PET-OMAD-S (machine-learned potential) run on TiVW [P4/nmm] finished: volume = 14.9 Å³ per atom
PET-OMat-S (machine-learned potential) run on Co₈Mo [I4/mmm] finished: volume = 11.2 Å³ per atom
HSE06 run on In₂AuNiPd [P3m1] finished: volume = 18.0 Å³ per atom
HISS run on NiCoTiZrGe₂ [Pm] finished: volume = 14.3 Å³ per atom
rev-vdW-DF2 run on W₂S₃Se [P2₁/m] finished: volume = 18.7 Å³ per atom
PBEsol run on Ti₃C [Immm] finished: volume = 14.2 Å³ per atom
r2SCAN run on Ga₄PBi₂Sb [P4̄2m] finished: volume = 27.9 Å³ per atom
PBEsol run on Zn₅MgCd₂Te₈ [Cm] finished: volume = 30.1 Å³ per atom
PBEsol run on Co2SiGe [Cm] finished: volume = 12.1 Å³ per atom
PET-OMat-S+D3(BJ) (machine-learned potential) run on Bi₂SnBa₂ [C2/m] finished: volume = 38.7 Å³ per atom
r2SCAN run on SrFe2O6 [P-31m] (remark: not the ground state) finished: volume = 12.4 Å³ per atom
r2SCAN+D3(BJ) run on PtPdGe₂S₈ [C2/m] finished: volume = 19.1 Å³ per atom
PBEsol run on Rb4ZnP2 [R-3m] finished: volume = 37.1 Å³ per atom
MACE-MPA-0 (machine-learned potential) run on Al₃IrLa [I4mm] finished: volume = 20.4 Å³ per atom
BEEF-vdW run on RuOsTi₂Hf₄ [P4/mmm] finished: volume = 18.6 Å³ per atom
PBEsol run on Pd₂Se₃ [Pbcn] finished: volume = 19.1 Å³ per atom
PET-OMat-S (machine-learned potential) run on CoAsS [Pmn2₁] finished: volume = 15.0 Å³ per atom [expt.: CoAsS (Pca21): volume 14.49 Å³/atom (diffraction)]
PET-OMat-S+D3(BJ) (machine-learned potential) run on KAlSe2 [C2/c] finished: volume = 28.7 Å³ per atom
PET-MAD-S 1.6+D3(BJ) (machine-learned potential) run on ZnCd₂S₂Te [Imm2] finished: volume = 25.9 Å³ per atom
r2SCAN+D3(BJ) run on UB₂O₆ [C2] finished: volume = 12.7 Å³ per atom [expt.: volume 12.88 Å³/atom (296 K, diffraction)]
PBEsol run on In₃PAs₂ [I4̄m2] finished: volume = 27.1 Å³ per atom
r2SCAN run on Ni₂Pt₈RuIrSi₈ [Pm] finished: volume = 14.3 Å³ per atom
r2SCAN+rVV10 run on Ta₂SrO₆ [C2/m] finished: volume = 14.5 Å³ per atom [expt.: Ta2SrO6 (Pnma): volume 13.12 Å³/atom (diffraction)]
MEAM (force field) run on CoNi [P-6m2] finished: volume = 11.0 Å³ per atom